rev-vdW-DF2 predicts that A15 V3Pd in Pm-3n (remark: doubtful: it includes the strain energy of another functional's geometry) has a formation energy of -0.14 eV per atom.
LAK gives HfSnPb in C2/m, no. 12 (2 + 2 superlattice) (remark: doubtful: it includes the strain energy of another functional's geometry) a formation energy of 0.17 eV per atom.
MS0 predicts that Pt2CoNi2Al3 in R3m, no. 160 (remark: doubtful: it includes the strain energy of another functional's geometry) has a formation energy of -0.67 eV per atom.
SevenNet-0 (machine-learned potential) predicts that Sc6SiGeS4 in Pmmn, no. 59 (2 + 2 superlattice) has a formation energy of -1.56 eV per atom.
PET-MAD-S 1.6 (machine-learned potential) predicts that Zn2Sn2Ge2P2BiAs in P1, no. 1 (2 + 2 superlattice) has a formation energy of 0.02 eV per atom.
GGA-PBEsol gives Nb2AlGa in I-4m2 (1 + 1 superlattice) a formation energy of -0.30 eV per atom.
PET-OMat-S (machine-learned potential) predicts that Pd6AlIn in R-3m, no. 166 (2 + 2 superlattice) has a formation energy of -0.52 eV per atom.
MACE-MPA-0 (machine-learned potential) gives orthorhombic PtSi in Pnma a formation energy of -0.69 eV per atom. Measurements on PtSi (Pnma) find a formation enthalpy of -120 kJ/mol (298.15 K).
r²SCAN predicts that In4SeS in R3m, no. 160 (1 + 1 superlattice) has a formation energy of -0.38 eV per atom.
r²SCAN predicts that SnGeSi2C2 in Pmm2, no. 25 (2 + 2 superlattice) has a formation energy of 0.49 eV per atom.
LDA predicts that Zr2Ti2Mn3Rh in P4/mmm, no. 123 (4 + 4 superlattice) (remark: doubtful: it includes the strain energy of another functional's geometry) has a formation energy of -0.11 eV per atom.
PET-OMat-S (machine-learned potential) gives V10PtRh in Pmmm, no. 47 (1 + 1 superlattice) a formation energy of -0.25 eV per atom.
AM05 predicts that AgInSeS in Pc, no. 7 (2 + 2 superlattice) (remark: doubtful: it includes the strain energy of another functional's geometry) has a formation energy of -0.31 eV per atom.
revTPSS predicts that Zr3Cd in Pm-3n, no. 223 (remark: doubtful: it includes the strain energy of another functional's geometry) has a formation energy of -0.11 eV per atom.
SCAN gives Heusler NbCo2Al in Fm-3m, no. 225 a formation energy of -0.56 eV per atom.
LDA predicts that NaTiS2 (sodium titanium disulfide) in P-3m1, no. 164 (remark: doubtful: it includes the strain energy of another functional's geometry) has a formation energy of -1.51 eV per atom.
HSE gives Ni3Bi in Pm-3m, no. 221 (remark: doubtful: it includes the strain energy of another functional's geometry) a formation energy of 0.15 eV per atom.
PET-OMat-S (machine-learned potential) gives Mn2PtNi3 in P4/mmm, no. 123 a formation energy of -0.07 eV per atom.
HSE predicts that Co2AlSi2 in P-3m1, no. 164 (remark: doubtful: it includes the strain energy of another functional's geometry) has a formation energy of -0.35 eV per atom.
GGA-PBEsol gives In4TeS in Cm, no. 8 (1 + 1 superlattice) a formation energy of -0.21 eV per atom.
r²SCAN predicts that Hf2Al3 in Fdd2 has a formation energy of -0.48 eV per atom.
TPSS gives Ti6ZnSn in P4/mmm (1 + 1 superlattice) (remark: doubtful: it includes the strain energy of another functional's geometry) a formation energy of -0.22 eV per atom.
r²SCAN gives PdPtNi6 in P-3m1, no. 164 (2 + 2 superlattice) a formation energy of 0.00 eV per atom.
GGA-PBEsol predicts that Ge2HfZrO6 in Pc, no. 7 (2 + 2 superlattice) has a formation energy of -2.56 eV per atom.
PET-OMat-S (machine-learned potential) gives LaCoInGaBi in Pmmm (1 + 1 superlattice) a formation energy of -0.40 eV per atom.
r²SCAN predicts that Zr3SiB in Cmcm, no. 63 has a formation energy of -0.69 eV per atom.
HSE gives NiPtGe4 in P2/m, no. 10 (1 + 1 superlattice) a formation energy of -0.26 eV per atom.
GGA-PBEsol gives Hf2NiCu3AlGa in P3m1, no. 156 (1 + 1 superlattice) a formation energy of -0.41 eV per atom.
GGA-PBEsol predicts that Ti2AgAu in Pmm2, no. 25 (3 + 3 superlattice) has a formation energy of -0.20 eV per atom.
GGA-PBEsol gives FeNiGe2 in P6/mmm (2 + 2 superlattice) a formation energy of -0.26 eV per atom.
SevenNet-l3i5 (machine-learned potential) predicts that BiNbO4 in Cmc21 has a formation energy of -2.04 eV per atom.
LDA gives ZrTaV2GeSi in P4mm, no. 99 (1 + 1 superlattice) (remark: doubtful: it includes the strain energy of another functional's geometry) a formation energy of -0.62 eV per atom.